First-principles data

In4Te3 [Pnnm] | PBE0 | calculated band gap 1.22 eV; vs measured: band gap = 0.48 eV (In4Se3 type, orthorhombic, direct)
α-TeO2 [P41212], on the r2SCAN structure | G₀W₀@r2SCAN, plus r2SCAN's shift by spin-orbit coupling | calculated band gap 4.50 eV; vs measured: band gap = 3.58 eV (powder, 295 K, diffuse reflectance)
Tm2CdS4 [Fd-3m], on the r2SCAN structure | DFT-HSE06 (remark: 4f levels left out) | calculated band gap 2.14 eV; vs measured: band gap = 2.4 eV (spinel)
rutile chromium(IV) oxide [P4$_{2}$/mnm], DFT+U geometry obtained with the r2SCAN functional | mTASK | calculated band gap 0.00 eV
layered lithium cobaltate [R$\bar{3}$m], DFT+U geometry obtained with the r2SCAN functional | r2SCAN with its own U and V | calculated band gap 4.63 eV
α-germanium(II) selenide [Pnma], geometry optimized at the r²SCAN+rVV10 level | G₀W₀@HSE06 | calculated band gap 1.61 eV; vs measured: band gap = 1.16 eV (orthorhombic)
BaDy2CuO5 [Pnma] | PBE+D3 (remark: 4f levels left out) | calculated band gap 0.85 eV
gray tin (elemental tin) | DFT-PBEsol | calculated band gap 0.00 eV; vs measured: band gap = 0.0 eV (α (gray tin), zero-gap)
Bi$_{4}$Pb$_{7}$Se$_{13}$ [C2/m] | r2SCANh | calculated band gap 1.25 eV; vs measured: band gap = 0.23 eV (diffuse reflectance)
calcium metavanadate [C2/m] | SCAN | calculated band gap 3.20 eV
lithium gallium disulfide [Pna2$_{1}$] | DFT-HSE06 | calculated band gap 4.23 eV; vs measured: band gap = 4.15 eV
SmCsGeSe$_{4}$ [P2$_{1}$2$_{1}$2$_{1}$] | r2SCANh (remark: 4f levels left out) | calculated band gap 2.73 eV; vs measured: band gap = 2.2 eV (orthorhombic)
HfPtSn [F-43m] | r2SCANh | calculated band gap 1.43 eV
rock salt potassium bromide [Fm$\bar{3}$m] | revTPSS | calculated band gap 4.77 eV; vs measured: band gap = 7.5 eV (NaCl structure, approximate value)
Na2Zn3(SeO3)4 [C2/c] | HSEsol | calculated band gap 5.21 eV
KNb3O8 [Cmcm] | HSE06+D3 | calculated band gap 4.24 eV; vs measured: optical gap = 3.7 eV (at an unstated temperature, on a powder)
CsCeCdSe3 [Cmcm] | revPBE | calculated band gap 0.43 eV; vs measured: band gap = 2.4 eV (orthorhombic)
rutile iron difluoride [P4$_{2}$/mnm] | AM05 | calculated band gap 0.46 eV
rhombohedral caesium germanium bromide, geometry optimized at the r²SCAN+rVV10 level | mBJ | calculated band gap 1.42 eV
trigonal antimony(III) iodide, geometry optimized at the r²SCAN+rVV10 level | QSGW with the vertex | calculated band gap 3.07 eV; vs measured: band gap = 2.3 eV
CdEuGeS$_{4}$ [Ama2], r2SCAN-optimized structure | r2SCAN0 | calculated band gap 3.13 eV; vs measured: band gap = 2.5 eV
CsTa3O6(SeO3)2 [P-3m1] | r2SCAN+D4 | calculated band gap 3.18 eV
delta-NaAsSe$_{2}$, geometry optimized at the r²SCAN+rVV10 level | B3LYP | calculated band gap 2.09 eV; vs measured: NaAsSe2 (Pc): band gap = 1.75 eV (powder, optical absorption edge)
zinc blende cadmium(II) telluride | r2SCANh | calculated band gap 1.65 eV; vs measured: band gap = 1.49 eV (zincblende, 298 K, direct)